First-principles data

With DFT-PBEsol, we obtain for GaIn₂N₂Sb in P3m1, #156 a formation energy per atom of -0.03 eV per atom. Calculations on ordered Ta₀.₅Nb₀.₅C in P-6, #174 with DFT-PBE (remark: doubtful: it includes the strain energy of another functional's geometry) yield a formation energy per atom of -0.13 eV per atom. With SCAN, we obtain for Mo₄TaTiW₂ in R-3m, #166 (remark: doubtful: it includes the strain energy of another functional's geometry) a formation energy per atom of -0.15 eV per atom. Calculations on AuBr₄Cs₂ in I4/mmm, #139 with SevenNet-l3i5 (machine-learned potential) yield a formation energy per atom of -1.20 eV per atom. With MACE-MPA-0 (machine-learned potential), we obtain for C40 VSi2 in P6222 a formation energy per atom of -0.49 eV per atom. Experiment gives VSi2 (P6222) a formation enthalpy of -112.4 kJ/mol, or -0.3883 eV/atom (powder, high-temperature calorimetry). With DFT-PBE, we obtain for CoIn₃ in P6₃/mmc, #194 (remark: doubtful: it includes the strain energy of another functional's geometry) a formation energy per atom of 0.30 eV per atom. With DFT (LDA), we obtain for Ag₂AuCl₃ in P-3m1, #164 (remark: doubtful: it includes the strain energy of another functional's geometry) a formation energy per atom of -0.29 eV per atom. With DFT-PBE, we obtain for O₈Si₂SnTi in Immm, #71 a formation energy per atom of -2.33 eV per atom. With PET-OMat-S (machine-learned potential), we obtain for Ge7Se6Te in C2/m a formation energy per atom of -0.18 eV per atom. Calculations on CoNiP2 in P4/mmm with DFT (LDA) yield a formation energy per atom of -0.17 eV per atom. Calculations on yttrium tantalate in P-4m2, #115 with PW91 yield a formation energy per atom of -3.15 eV per atom. Experimentally, YTaO4 (M' monoclinic, P2/c) has a formation enthalpy of -2067 kJ/mol, or -3.571 eV/atom (powder, 298 K, oxide melt solution calorimetry with literature oxide enthalpies). Calculations on O₆SnSrTi₂ in P4/mmm, #123 with SevenNet-l3i5 (machine-learned potential) yield a formation energy per atom of -2.66 eV per atom. Calculations on ScAlN2 in P3m1 with DFT-PBE yield a formation energy per atom of -1.65 eV per atom. Calculations on MoN₂Ti in P4/mmm, #123 with DFT-PBE yield a formation energy per atom of -0.91 eV per atom. With DFT-PBEsol, we obtain for C₅GeSi₄Ta₂ in P3m1, #156 (remark: doubtful: it includes the strain energy of another functional's geometry) a formation energy per atom of 0.02 eV per atom. Calculations on HfN₃Zr₂ in P-3m1, #164 with DFT-PBE yield a formation energy per atom of -1.76 eV per atom. Calculations on Ag₂Al₂Li in P4/nmm, #129 with PET-OMAD-S (machine-learned potential) yield a formation energy per atom of -0.01 eV per atom. With WC, we obtain for Mg2Y in P63/mmc a formation energy per atom of 0.03 eV per atom. Calculations on GaInO₃ in Cm, #8 with MACE-MPA-0 (machine-learned potential) yield a formation energy per atom of -1.78 eV per atom. Calculations on SnCdO2 in P21/m with PBE+D3(BJ) yield a formation energy per atom of -1.12 eV per atom. With SevenNet-0 (machine-learned potential), we obtain for Ga3N2P in Imm2 a formation energy per atom of -0.18 eV per atom. With DFT-PBEsol, we obtain for Na2PO8I in P3 (remark: doubtful) a formation energy per atom of -1.08 eV per atom. Calculations on Co3IrSi4 in R3 with optB88-vdW (remark: doubtful: it includes the strain energy of another functional's geometry) yield a formation energy per atom of -0.46 eV per atom. With DFT-PBEsol, we obtain for Si₅Ta₃ in Pmmm, #47 a formation energy per atom of -0.29 eV per atom. With DFT-PBEsol, we obtain for As₂In₃P in C222, #21 a formation energy per atom of -0.21 eV per atom. Calculations on GaN₄Sc₂Y in I-4m2, #119 with PET-MAD-S 1.6 (machine-learned potential) yield a formation energy per atom of -1.53 eV per atom. With DFT-r2SCAN, we obtain for InBAsSb in R3m a formation energy per atom of 0.12 eV per atom. With revPBE, we obtain for HfZrNbN3 in P21/m a formation energy per atom of -1.55 eV per atom. With DFT (LDA), we obtain for rutile-type silicon dioxide a formation energy per atom of -3.16 eV per atom. As measured, SiO2 (P42/mnm) has a formation enthalpy of -874.4 kJ/mol (stishovite, 298 K). Calculations on Cs₃Cu₂F₉Mn in P4/mmm, #123 with PBE+U yield a formation energy per atom of -2.52 eV per atom. With DFT-PBEsol, we obtain for Fe₂Mn in C2/m, #12 a formation energy per atom of -0.01 eV per atom. Calculations on AgAuSn₂ in P-3m1, #164 with vdW-DF-cx yield a formation energy per atom of -0.05 eV per atom.